Computed values

PBEsol gives In3GaN4 (Cm) (+1.2% biaxial strain in the (100) plane) a calculated bandgap energy of 0.00 eV.
PBE predicts that NbFeO$_{2}$Se$_{2}$ (P2/m, #10) (nonmagnetic calculation) has a calculated bandgap energy of 0.00 eV.
Measurements on unstrained NiB (Cmcm) find a band gap of 0 eV (metallic, no gap). WC gives CrB-type nickel monoboride (uniaxial strain ∥ [001]: -1.5%) a calculated bandgap energy of 0.00 eV.
SCAN predicts that Ge$_{2}$SnN$_{4}$ (Cc, #9) has a calculated bandgap energy of 1.22 eV.
WC gives Li2LaSn (Fm-3m) a calculated bandgap energy of 0.00 eV.
LDA predicts that NbTiNO$_{3}$ (P2$_{1}$, #4) (in the ZrNbNO$_{3}$ lattice) has a calculated bandgap energy of 2.06 eV.
In experiments on unstrained ScN (rock salt, Fm-3m), the band gap is 1.2 eV (ARPES). HSE03 gives scandium nitride (P6$_{3}$mc, #186) (in the InN lattice) a calculated bandgap energy of 3.84 eV.
r2SCAN gives Si$_{3}$C$_{5}$ (P$\bar{4}$3m, #215) a calculated bandgap energy of 1.71 eV.
Measurements on GaN (hexagonal) at ambient pressure find a band gap of 3.4 eV (298 K, direct, approximate). HSE06@PBE predicts that gallium nitride (P6$_{3}$/mmc, #194) (P = 6 GPa) has a calculated bandgap energy of 2.32 eV.
PBEsol gives Al$_{12}$Mo$_{2}$NbTa (Pmmm, #47) a calculated bandgap energy of 0.00 eV.
PBE0@PBE gives Ba3ZrSn2O9 (P4/mmm) a calculated bandgap energy of 3.50 eV.
GW (G0W0@PBE) predicts that BiTlI$_{4}$ (Cmmm, #65) has a calculated bandgap energy of 1.64 eV.
LDA predicts that Sn$_{2}$Ga$_{2}$Ni$_{3}$ (Cm, #8) (under uniaxial strain of +2% in the [100] direction, other dimensions fixed) has a calculated bandgap energy of 0.00 eV.
HSE06@PBE predicts that LiAgS (Cmcm, #63) has a calculated bandgap energy of 2.28 eV.
PBE gives Ge$_{5}$Si$_{3}$ (P3m1, #156) a calculated bandgap energy of 0.34 eV.
As measured, MnB2 (P6/mmm) at ambient pressure has a band gap of 0 eV (a metal, no gap). PBEsol gives manganese diboride (P6/mmm, #191) (P = 10 GPa) a calculated bandgap energy of 0.00 eV.
r2SCAN gives Y2Sc5N7 (R-3m) (-1.5% biaxial strain in the (0001) plane) a calculated bandgap energy of 0.30 eV.
revPBE+D3(BJ) gives Rb2PbO3 (Cmc21) (-2% biaxial strain in the (001) plane) a calculated bandgap energy of 1.45 eV.
PBE predicts that HgCsCl$_{3}$ (Pm$\bar{3}$m, #221) (in the CsPbCl$_{3}$ lattice) has a calculated bandgap energy of 0.00 eV.
r2SCAN gives ReMo$_{3}$S$_{8}$ (Pmm2, #25) (-1% biaxial strain parallel to (010)) a calculated bandgap energy of 0.00 eV.
PBEsol+D3 predicts that a sheet of BiCl3 has a calculated bandgap energy of 3.36 eV.
When In0.5Ga0.5N (alloy, wurtzite, P63mc) is measured, the band gap is 1.75 eV (film, 295 K, optical absorption). HSE06@PBE gives GaInN$_{2}$ (P3m1, #156) (-0.75% biaxial strain parallel to (0001)) a calculated bandgap energy of 1.48 eV.
revPBE predicts that HfAl$_{2}$PbO$_{6}$ (P4/mmm, #123) has a calculated bandgap energy of 2.21 eV.
Experiment gives Cu2ZnGeS4 (I-42m) a band gap of 2.25 eV (stannite, 300 K, direct). rev-vdW-DF2 predicts that stannite-type copper zinc germanium sulfide has a calculated bandgap energy of 0.28 eV.
LDA (VWN) predicts that CaMgSeTe (R3m) has a calculated bandgap energy of 1.68 eV.
LDA gives NbMnAs$_{2}$ (P$\bar{3}$m1, #164) (-2% biaxial strain parallel to (0001)) a calculated bandgap energy of 0.00 eV.
In the lab, CdS (P63mc) at ambient pressure shows a band gap of 2.42 eV. HSE06@PBE predicts that wurtzite cadmium sulfide (P = 1 GPa) has a calculated bandgap energy of 2.04 eV.
HSE06@PBE predicts that AlInO$_{3}$ (R32, #155) has a calculated bandgap energy of 3.89 eV.
PBE predicts that Al$_{3}$P$_{2}$As (P3m1, #156) (uniaxial strain ∥ [0001]: +1.5%) has a calculated bandgap energy of 1.33 eV.
PBE gives SnTaCa$_{2}$O$_{6}$ (P4/mmm, #123) (P = 2.5 GPa) a calculated bandgap energy of 0.00 eV.
rev-vdW-DF2 predicts that Ge$_{5}$SnN$_{8}$ (I$\bar{4}$, #82) has a calculated bandgap energy of 1.08 eV.
HSE06@PBE gives KLiSnN₂ (No. 115) ((100) biaxial strain, ε_∥ = +1%, ε_⊥ = 0) a calculated bandgap energy of 1.46 eV.